Computed values

Measurements on unstrained SiO2 (P42/mnm) find a highest zone-centre phonon of 966.2 cm⁻¹ (Raman). When orthorhombic tridymite (SiO2) (C2221) (-1% biaxial strain in the (001) plane) is calculated with PET-OMAD-S (machine-learned potential) (remark: without LO-TO splitting), the highest zone-center phonon frequency is 1233 cm⁻¹.